Computed values

Crystal	Space group	System	Functional	Remark	Theoretical band gap [eV]	experiment
Ba2SrSeO6	R-3, rhombohedral	-	PBE0@PBE	-	5.32	-
SrGeCO	P3m1, trigonal	-	SCAN	-	1.14	-
zinc-blende indium monophosphide	-	+1% uniaxial strain along [111]	hybrid DFT (HSE06)	-	1.22	unstrained InP (sphalerite, F-43m): band gap = 1.35 eV (at Γ)
orthorhombic perovskite calcium titanium trioxide	-	+0.5% uniaxial strain along [001]	WC	-	2.39	CaTiO3 (Pnma): band gap = 3.4 eV (n-type)
Fe2GaB2	Cmmm, orthorhombic	-	DFT-PBE	-	0.00	-
ZrTa2N3	I4/mmm, tetragonal	-	DFT-PBEsol	-	0.00	-
Na2MnCl4	Pbam, orthorhombic	spins alternating (010) planes	DFT (r2SCAN)	-	3.38	-
GaAlBN3	P3m1, trigonal	at 8 GPa	HSE06@PBE	-	4.15	-
K3Cl2Br	P-6m2	-	GW (G0W0 from LDA)	-	6.93	-
CaHgC2O6	R-3, rhombohedral	-	DFT (r2SCAN)	-	2.52	-
ZnGeTi2O6	R3, rhombohedral	-	HSE03	-	2.22	-
Ga2GeSiO7	Cm	-	HSE06@PBE	-	4.87	-
Nb3VC3Si	P3m1	-	DFT-PBEsol	-	0.00	-
Na2Al2SiGe	P4mm, tetragonal	-	revPBE	-	0.00	-
InGaAsSb	P3m1, trigonal	-3.6% biaxial strain in the (0001) plane	DFT (LDA)	-	0.00	-
CrRe2O9	P4/mmm	on the lattice of WRe2O9	DFT-PBEsol	doubtful	0.00	-
CdZnSSe	Pmc2_1, orthorhombic	-1.2% uniaxial strain along [010]	DFT-PBEsol	-	0.98	Cd0.5Zn0.5S0.5Se0.5 (wurtzite, P63mc): band gap = 2.45 eV (film, 300 K, optical transmission)
ZnSn5O6	-	nanosheet	DFT-PBEsol	-	2.65	-
MoW	Cmm2, orthorhombic	-	DFT-PBE	-	0.00	-
HfZrSe4	P-4m2, tetragonal	-	PBE0@PBE	-	1.88	-
MnZnH4	Cmmm, orthorhombic	-	DFT-PBE	-	0.00	-
Y2PCl2F	Pmmm, orthorhombic	-	BLYP	-	0.00	-
yttrium orthotantalate	P-4m2, tetragonal	at 6 GPa	HSEsol	-	3.85	YTaO4 (P2/c): optical gap = 5.1 eV (at an unstated temperature, from absorption and luminescence, on a powder)
BaSnTe2	R-3m	-	GLLB-SC	-	2.19	-